formula & symmetry & case & theory & remark & result & experiment \\
\hline
calcium metavanadate (CaV$_2$O$_6$) & C2/m, monoclinic & - & r2SCAN meta-GGA & - & static dielectric constant 11.3 & static permittivity = 10.2 (monoclinic, ceramic, microwave frequency, 95.5% dense) \\
RuMo$_7$(P$_2$O$_7$)$_8$ & P-1, triclinic & - & r2SCAN+U & the magnetic order is undecided & net magnetic moment 0.10 μB/atom & - \\
GdCo$_3$Ga$_2$ & P6/mmm, hexagonal & (11-20) surface & r2SCAN meta-GGA & - & surface energy 1.65 J/m2 & - \\
Mg(BF4)F & C2/c & - & r2SCAN+rVV10 & - & net magnetic moment 0.00 μB/atom & - \\
Sc$_5$Rh$_2$Ga$_4$ & Pbam, orthorhombic & (230) surface & r2SCAN meta-GGA & - & surface energy 1.57 J/m2 & - \\
half-Heusler titanium nickel stannide & - & - & r2SCAN+rVV10 & - & volume 17.0 Å³/atom & volume = 17.47 Å³/atom (diffraction) \\
Hf$_2$AlN MAX phase & P6$_3$/mmc, hexagonal & - & DFT (PBEsol) & - & shear modulus 116 GPa; Young's modulus 283 GPa & - \\
Ba$_6$Ga$_2$O$_8$(O$_2$) & I4/m, tetragonal & - & r2SCAN meta-GGA & - & net magnetic moment 0.00 μB/atom & - \\
Sr$_3$Ga$_2$O$_6$ & I4/mmm, tetragonal & - & r2SCAN meta-GGA & - & volume 13.6 Å³/atom & - \\
TiMoN$_2$ & P-6m2, hexagonal & (10-11) surface & r2SCAN meta-GGA & - & surface energy 2.40 J/m2 & - \\
Sr$_5$Sn$_2$Bi & I4/mcm, tetragonal & - & DFT (PBEsol) & - & shear modulus 21 GPa; Young's modulus 51 GPa & - \\
Au3Sb & Pmmn & (011) surface & r2SCAN meta-GGA & - & surface energy 0.46 J/m2 & - \\
ZrRhAs & F-43m, cubic & (110) surface & r2SCAN meta-GGA & - & ionization energy 3.90 eV & - \\
Y2NiZn & P21/m & - & r2SCAN meta-GGA & - & shear modulus 18 GPa; Young's modulus 50 GPa & - \\
Rh$_7$MoSe$_{36}$Cl$_{24}$ & P1, triclinic & - & r2SCAN+rVV10 & - & calculated band gap 1.24 eV & - \\
Zr$_3$O$_3$N$_2$ & Cmcm, orthorhombic & - & HSE06 hybrid DFT & - & calculated least direct gap 4.21 eV & - \\
Ba2SrB18 & P4/mmm & - & r2SCAN meta-GGA & - & shear modulus 132 GPa; Young's modulus 307 GPa & - \\
β-NaFeO2-type magnesium tin nitride & - & - & the study of doping limits (r2SCAN+rVV10, against HSE06's band edges) & - & n-type doping limit below the conduction-band bottom -0.54 eV; p-type doping limit above the valence-band top 1.18 eV & - \\
CuMgVO$_4$ & Cmcm, orthorhombic & - & HSE06 hybrid DFT & - & calculated least direct gap 3.04 eV; density 4.34 g/cm³; energy above competing phases 32 meV/atom & - \\
Cd$_2$TeS & R3m, rhombohedral & - & r2SCAN+rVV10 & - & shear modulus 14 GPa; Young's modulus 39 GPa & - \\
MnGaAl & P4/nmm, tetragonal & (001) surface & RPBE & - & adsorption energy of C by RPBE 2.46 eV & - \\
Ti$_3$GaC & Cmcm, orthorhombic & (010) surface & r2SCAN meta-GGA & - & surface energy 2.17 J/m2 & - \\
ScMoO$_4$ & C2/m, monoclinic & - & HSE06 hybrid DFT & - & calculated least direct gap 1.99 eV & - \\
NiTi8Sn7F48 & Fm-3m & - & PBE0 & - & volume 18.9 Å³/atom & - \\